At the DFT (PBEsol) level, CuIrNiAl (space group Pmmm) shows a volumetric mass density of 11.58 g/cm^3, an average nearest-neighbor distance ⟨dNN⟩ of 2.507 Å, an a of 2.976 Å, a b lattice parameter of 4.036 Å, a c-axis lattice parameter of 4.076 Å and an average distance from the Cu site to its 14 nearest neighbors of 2.682 Å.
At the r2SCAN meta-GGA level, h-TiAl2 (at 1.5 GPa) shows a cell volume per atom of 15.5 Å³ per atom. As measured, TiAl2 (Cmmm) at ambient pressure has a volume of 16.09 Å³/atom (diffraction).
According to DFT-LDA, CsIBr (space group Cm) (Cm ordering, 25% unlike pairs) (remark: doubtful: it includes the strain energy of another functional's geometry) has a formation energy from the elements of -1.48 eV per atom.
At the DFT (PBEsol) level, Sn5SSe4 (space group I4/m) shows a cell volume per atom of 25.7 Å³ per atom.
According to HSE06 hybrid DFT, Rb3Cs3Cd6AsP5 (space group P31m) (-0.75% strain applied along the [1-100] axis) has a computed lowest direct bandgap of 0.835 eV, a ΔE vs. the undeformed cell of 0.500 meV atom⁻¹ and a uniaxial stress (+ tensile, − compressive) of -0.543 GPa.
At the r2SCAN meta-GGA level, Ni12AlAgCu2 (space group P-1) (ε_biax = -1.5% in the (010) plane) shows a cell volume per atom of 11.0 Å³ per atom.
According to PET-MAD-S 1.6 (machine-learned potential), Ti2VNi3 (space group R-3m) (+2% [1-100] uniaxial strain, lateral dimensions fixed) has a ΔE vs. the undeformed cell of 4.512 meV atom⁻¹ and a uniaxial stress (+ tensile, − compressive) of 5.598 GPa.
According to r²SCAN+D3(BJ), TiPt2S2Se4 (space group P-3m1) (+2% biaxial strain in the (0001) plane) has a cell volume per atom of 21.0 Å³ per atom.
At the DFT (PBEsol) level, AuSb3O6 (space group P2/m) shows a minimum optical phonon frequency ω_min at the Γ point (imaginary modes negative) of -100.3 cm⁻¹.
At the HSE06 hybrid DFT level, Ge4SiC3 (space group Pmm2) (at 8 GPa) shows a computed energy band gap of 0.00 eV.
At the r2SCAN meta-GGA level, ZnSiP2 (space group Pna21) (-0.75% uniaxial strain along [100]) shows a computed lowest direct bandgap of 1.656 eV. In the lab, unstrained ZnSiP2 (I-42d) shows a smallest direct gap of 2.96 eV (298 K).
At the r2SCAN meta-GGA level, Ir2As5O12 (space group C2/m) shows a computed energy band gap of 0.00 eV.
At the DFT (PBEsol) level, RbUF6 (space group R-3) shows a bulk modulus of 13 GPa.
According to r²SCAN-L, Mn3Al (space group P4/mmm) has a formation energy from the elements of -0.07 eV per atom.
According to AM05, Ta2Pd3Au4 (space group C2/m) (remark: doubtful: it includes the strain energy of another functional's geometry) has a formation energy from the elements of -0.27 eV per atom.
According to PET-OMat-S (machine-learned potential), Ta2TiSi3C6 (space group P3m1) has a bulk modulus of 186 GPa.
According to rev-vdW-DF2, CO2 (space group Pbcn) (at 0.5 GPa) has a cell volume per atom of 13.8 Å³ per atom. Measurements on CO2 (Pa-3) at ambient pressure find a volume of 14.82 Å³/atom (150 K, diffraction).
According to rigid-ion Morse (force field), Al2Ti2O7 (space group Fd-3m) has a Hill-averaged shear modulus GH of 88.08 GPa, an E_Hill of 231.7 GPa, a c11 of 502.3 GPa, a c12 of 62.62 GPa, a c44 of 42.49 GPa and a polycrystalline Poisson's ratio ν (Hill average) of 0.315.
At the PET-OMat-S (machine-learned potential) level, Cu2CdPbS3Te (space group Cm) shows a cell volume per atom of 24.7 Å³ per atom.
According to DFT (PBEsol), K2ZrPoO6 (space group Fm-3m) has a polycrystalline Poisson's ratio ν (Hill average) of 0.228, an isotropic aggregate VP of 6.909 km s⁻¹, an aggregate shear-wave velocity VS of 4.101 km s⁻¹ and an elastic Debye temperature θD of 561.6 K.
According to r2SCAN meta-GGA, ZnO (space group P3m1) (+3.6% biaxial (0001) strain at constant perpendicular cell length) has a direction-averaged hole mass mh (harmonic mean) of 0.516 m₀, a median optical transition energy of 7.130 eV, a ΔE vs. the undeformed cell of 30.77 meV atom⁻¹ and an average in-plane stress (tensile positive) of 10.65 GPa. As measured, unstrained ZnO (P63mc) has a hole mass of 0.59 m_e (overall value).
At the r2SCAN meta-GGA level, Li3Bi (space group P63/mmc) shows a volumetric mass density of 4.576 g/cm^3, an average nearest-neighbor distance ⟨dNN⟩ of 2.752 Å, an a of 4.765 Å, a c-axis lattice parameter of 8.481 Å and a mean distance between the Li site and its first-shell neighbors of 3.020 Å. When Li3Bi (cubic, Fm-3m) is measured, the density is 5.03 g/cm³ (X-ray).
According to PET-OMat-S (machine-learned potential), MnPt4Zn (space group P4/mmm) (remark: not the ground state) has a bulk modulus of 177 GPa.
According to SCAN, ZrCu3S4 (space group P-43m) (ε_biax = -1.5% in the (001) plane) has a computed energy band gap of 0.00 eV.
According to DFT (PBEsol), MnAu2 (space group I4/mmm) has a magnetization M of 1.31 μB per atom. As measured, it has a saturation moment per atom of 1.16 μB (in a saturating field, field-induced ferromagnetic state, above 20 kOe).
According to HSE12s, GdLa2O4Cl (space group P4/mmm) has a cell volume per atom of 18.6 Å³ per atom.
At the r2SCAN meta-GGA level, SrC2 (space group C2/m) shows a cell volume per atom of 19.4 Å³ per atom. When SrC2 (I4/mmm) is measured, the volume is 19.09 Å³/atom (diffraction).
At the rev-vdW-DF2 level, SnTeS4 (space group P2/m) (strained +1.5% in shear between [100] and [010]) (remark: doubtful) shows a direction-averaged hole mass mh (harmonic mean) of 0.517 m₀.
According to DFT (PBEsol), Zr5NiZn4 (space group P4/mmm) (+0.8% biaxial strain in the (001) plane) has a cell volume per atom of 17.5 Å³ per atom.
At the HSE06 hybrid DFT level, Na2Al2As3 (space group P21/c) (ε_biax = -1.2% in the (010) plane) shows a cell volume per atom of 22.4 Å³ per atom. When unstrained Na2Al2As3 (P21/c) is measured, the volume is 22.70 Å³/atom (diffraction).
According to PET-OMat-S (machine-learned potential), InGaSbAs (space group Cm) has a formation energy from the elements of -0.17 eV per atom.
At the HSE06 hybrid DFT level, Mg2TiO4 (space group Imma) (at the lattice parameters of Mg2SiO4) shows an average nearest-neighbor distance ⟨dNN⟩ of 1.851 Å and an average distance from the Ti site to its 4 nearest neighbors of 1.789 Å.